Calculated properties

GGA-PBEsol gives ordered Sn₁.₂₅Si₀.₇₅Pb in P3m1, No. 156 (under biaxial strain of -1.5% in the (112̄0) plane) a volume of 32.0 Å³/atom. HSEsol+SOC predicts that orthorhombic zirconium(IV) nitride has a volume of 12.0 Å³/atom. In experiments on Zr3N4 (I-43d), the volume is 10.94 Å³/atom (diffraction).